According to rVV10, Ca2MnBr6 [P-31m] has a computed widest gap near the Fermi level of 2.036 eV and a computed gap between filled and empty levels of 2.036 eV.
At the DFT-HSE06 level, a substitutional oxygen impurity at the fluorine site in cubic CaF2 (3.12% O-doped) (remark: doubtful: the run may have ended in a false, metastable or unconverged electronic or spin state) shows a computed widest gap near the Fermi level of 6.026 eV and a computed gap between filled and empty levels of 1.296 eV. Experimentally, undoped CaF2 (Fm-3m) has a band gap of 12.0 eV.
At the GW (G₀W₀@r2SCAN) level, a neutral interstitial oxygen atom in In6AlP5Sb2 [No. 1] (28-atom supercell) shows a computed widest gap near the Fermi level of 1.015 eV and a computed gap between filled and empty levels of 1.015 eV.
At the DFT-r2SCAN level, Al8PAs5Sb2 [No. 6] shows a computed widest gap near the Fermi level of 1.186 eV and a computed gap between filled and empty levels of 1.186 eV.
At the DFT-HSE06 level, In substituting for Sn in Zn2Sn2PSb3 [C2] (1 in 8) shows a computed widest gap near the Fermi level of 0.508 eV and a computed gap between filled and empty levels of 0.000 eV.
At the HISS level, Pd substituting for Bi (site 2 of 2) in SrBi2O4 [C2/m] (25% Pd) (remark: doubtful) shows a computed widest gap near the Fermi level of 1.431 eV.
At the DFT-HSE06 level, a neutral O vacancy (site 1 of 4) in MgZn6O7 [Imm2] (28-atom cell) shows a computed widest gap near the Fermi level of 1.969 eV and a computed gap between filled and empty levels of 1.969 eV.
According to DFT-HSE06, a substitutional germanium impurity at the phosphorus site in CrVO4-type AlPO4 (1 of 8 replaced) has a computed widest gap near the Fermi level of 5.625 eV, a computed gap between filled and empty levels of 0.410 eV, a net spin moment of the cell of 1 μB and a largest spin moment on one atom of 0.362 μB. In the lab, undoped AlPO4 (phase not stated) shows an optical gap of 8.1 eV.
At the DFT-r2SCAN level, a substitutional arsenic impurity at the sulfur site (site 2 of 3) in a sheet of WMoS3Se (5.56% As-doped) shows a computed widest gap near the Fermi level of 1.597 eV and a computed gap between filled and empty levels of 0.000 eV.
According to HSE06+D3(BJ), BaRh2F12 [No. 2] has a computed widest gap near the Fermi level of 2.178 eV, a computed gap between filled and empty levels of 1.994 eV and a largest spin moment on one atom of 1.135 μB.
According to DFT-HSE06, a substitutional phosphorus impurity at the nitrogen site (site 1 of 3) in NaC4N3 [No. 2] (1 of 18 replaced) has a computed widest gap near the Fermi level of 3.592 eV and a computed gap between filled and empty levels of 3.592 eV.
At the DFT-PBEsol level, CsTiO6I [No. 149] shows a computed widest gap near the Fermi level of 1.882 eV and a computed gap between filled and empty levels of 1.882 eV.